Calculated properties

Task: estimate the r²SCAN result for the intermetallic LaAg₂Cd (211) surface (Fm3̄m).
Answer: surface energy 0.88 J m-2

Q: What does r²SCAN give for intermetallic Ti₃Ag₂ (I4/mmm)?
A: The bulk modulus K is 112 GPa.

Task: estimate the r²SCAN result for a neutral missing nickel atom (V_Ni) in intermetallic FeCo₄Ni₈ (I4/m) (Ni-rich regime).
Answer: defect formation enthalpy ΔH_f 1.62 eV

Q: What does r²SCAN give for intermetallic Hf₃Zr₂Ga₃ (P6₃/mcm)?
A: The calculated density is 9.69 g/cm³, the energy relative to competing phases is 20 meV/atom, the atomisation energy per atom is 5.40 eV/atom and the density of states at the Fermi energy is 0.61 per eV per atom.

Q: What does r2SCAN+rVV10 give for Ca₃N₂ (calcium nitride) (C2/m)?
A: The bulk modulus K is 77 GPa.

Task: estimate the r2SCAN+U result for CuTaO3 (C2/m).
Answer: elongation of the Wulff shape 1.12, flatness of the crystal's equilibrium form 1.057, area fraction of the dominant facet family in the Wulff shape 34 %, area-weighted mean surface energy from the Wulff construction 0.78 J m-2, energy of formation for a particle 5 nanometres in size -2.293 eV/atom and particle sphericity from the Wulff construction 0.91

Q: What does r²SCAN give for Ca₃AsN (Pnma)?
A: The volume per atom is 21.3 A^3/atom.
Measurements on Ca3AsN (Pnma) find a volume of 21.54 Å³/atom (diffraction).

Q: What does r²SCAN give for NbGe (niobium germanide) (Pnma)?
A: The bulk modulus K is 169 GPa.

Q: What does r2SCAN+U give for wurtzite CoO?
A: The calculated density is 5.21 g/cm³ and the energy relative to competing phases is -72 meV/atom.
As measured, CoO (NaCl structure, Fm-3m) has a density of 6.438 g/cm³.

Q: What does r²SCAN give for Bi₂SeO₁₀Te₂ (C2/c)?
A: The elongation of the Wulff shape is 1.573, the flatness of the crystal's equilibrium form is 1.19, the area fraction of the dominant facet family in the Wulff shape is 36 %, the area-weighted mean surface energy from the Wulff construction is 0.35 J m-2, the energy of formation for a particle 5 nanometres in size is -1.071 eV/atom and the particle sphericity from the Wulff construction is 0.88.

Q: What does r²SCAN give for Rh (Fm-3m) (no spin)?
A: The calculated density is 12.45 g/cm³, the atomisation energy per atom is 5.42 eV/atom and the density of states at the Fermi energy is 1.244 per eV per atom.
In experiments on Rh (Fm-3m), the density is 12.44 g/cm³ (298 K) and the cohesive energy is 554 kJ/mol (0 K).

Q: What does r2SCAN+rVV10 give for Rh₂CuSb (rhodium copper antimonide) (Fm3̄m)?
A: The net spin moment is 0.05 Bohr magnetons per atom.